First-principles data

formula & symmetry & system & theory & remark & result & measured \\
\hline
CrCo$_{3}$ & I4/mmm, No. 139 & (001)-plane biaxial strain: +0.5% & PBEsol & doubtful & ε$_{zz}$ (z normal to the (001) plane) -0.472 % & - \\
CdMnAu$_{2}$ & Fm$\bar{3}$m, No. 225 & - & LDA & - & net magnetization 0.98 μB per atom & - \\
Ta2MnPt9 & P4/mmm & on the lattice of Zr2MnPt9 & r2SCAN & - & shear sound speed (polycrystalline) 2.340 km/s; Debye temperature (elastic) 309.7 K & - \\
Ti$_{5}$MoRh$_{4}$ & P4/mmm, No. 123 & - & WC & - & theoretical bandgap 0.00 eV & - \\
Ba3SrRh2O9 & P-3m1 & - & r2SCAN & - & crystallographic density D$_{x}$ 6.042 g cm⁻³; mean distance to the closest neighbouring atom 2.136 Å; length of lattice vector a 5.757 Å; c-axis length 8.133 Å; ⟨d⟩ from the Rh site to its 6 NNs 1.965 Å & - \\
Mo2In2C & P63/mmc & - & PBEsol & - & V/N 16.2 Å3/atom & - \\
LaMn$_{2}$Al$_{5}$ & I4/mmm, No. 139 & in the HfMn$_{2}$Al$_{5}$ lattice & r2SCAN & - & net magnetization 0.00 μB per atom & - \\
AgNCO & Cmcm, No. 63 & under an applied pressure of 8 GPa & rev-vdW-DF2 & - & V/N 12.1 Å3/atom & - \\
Ti$_{2}$SnS$_{3}$Se$_{3}$ & P3m1, No. 156 & -1.5% strain along the [1$\bar{1}$00] axis, no transverse cell relaxation & r2SCAN+rVV10 & - & density of states within about 0.2 eV of the Fermi energy 0.138 states/eV per atom; E$_{strain}$ 2.328 meV per atom; stress along the uniaxial loading direction (positive for tension) -2.110 GPa & - \\
Ta$_{5}$WCo$_{6}$ & Immm, No. 71 & - & PBEsol & - & V/N 13.6 Å3/atom & - \\
ordered Ti$_{0.75}$Zr$_{0.25}$O$_{2}$ & P$\bar{4}$2m, No. 111 & - & M06-SX & - & theoretical bandgap 4.70 eV & - \\
Cu2CrBr6 & R3 & - & rev-vdW-DF2+SOC & - & density of states within about 0.2 eV of the Fermi energy 0.949 states/eV per atom; maximum local spin moment 2.749 μ_B; maximum magnitude of the site-projected orbital moment 0.018 μ_B & - \\
CuGa$_{2}$S$_{4}$ & P$\bar{3}$m1, No. 164 & in the CrGa$_{2}$S$_{4}$ lattice & r2SCAN+rVV10 & - & theoretical bandgap 0.00 eV & - \\
cinnabar-type HgSe & - & in the HgS lattice & r2SCAN+D3(BJ) & doubtful & electron effective mass m* 0.60 m_0 & unstrained HgSe (zinc blende, F-43m): electron mass = 0.03 m_e \\
YInCl$_{6}$ & C2/c, No. 15 & - & PBEsol0 & - & photon energy at which the absorption coefficient reaches 10 μm⁻¹ 6.125 eV; reflectance at 589 nm 7.518 %; 589 nm refractive index 1.756; extinction coefficient k at 589 nm 0.000; 193 nm refractive index 2.190; extinction coefficient k at 193 nm 0.259 & - \\
Sr$_{2}$AuO$_{2}$I & R$\bar{3}$m, No. 166 & - & vdW-DF & doubtful & electron effective mass m* 0.60 m_0 & - \\
C$_{4}$H$_{10}$N$_{2}$O$_{4}$ & P2$_{1}$2$_{1}$2$_{1}$, No. 19 & - & r2SCAN+D3(BJ)-ATM & - & electron effective mass m* 3.15 m_0 & - \\
TiAl$_{3}$ & Fm$\bar{3}$m, No. 225 & - & r2SCAN & - & density of states within about 0.2 eV of the Fermi energy 0.990 states/eV per atom; mean magnitude of the group velocity on the Fermi surface 3.279 10⁵ m/s & - \\
C$_{4}$H$_{12}$Br$_{6}$O$_{4}$Ta$_{2}$ & P$\bar{1}$, No. 2 & under an applied pressure of 0.5 GPa & HSE06+D3(BJ) & - & lowest zone-center optical phonon frequency (negative if imaginary) 29.99 1/cm & - \\
Mg3Nb2O8 & C2/m & -2% uniaxial strain along [100] & r2SCAN & - & optical transition energy (median) 8.747 eV; E$_{strain}$ 2.363 meV per atom; stress along the uniaxial loading direction (positive for tension) -2.995 GPa & - \\
Pb$_{2}$Hg$_{4}$SSe$_{5}$ & P3m1, No. 156 & - & r2SCAN & - & theoretical bandgap 0.16 eV & - \\
C$_{4}$Cl$_{3}$CoO$_{4}$Sn & R3, No. 146 & - & HSE06+D3 & - & V/N 21.1 Å3/atom & - \\
beta-cristobalite SiO2 & I-42d & - & MACE-MPA-0 (machine-learned potential) & - & V/N 15.8 Å3/atom & SiO2 (P3121): volume = 12.62 Å³/atom (diffraction) \\
ordered RbTe$_{0.75}$Se$_{0.25}$ & Pm, No. 6 & - & HSE06 & - & theoretical direct band gap 1.768 eV; hole eff. mass (directional harmonic avg.) 0.678 m_0 & - \\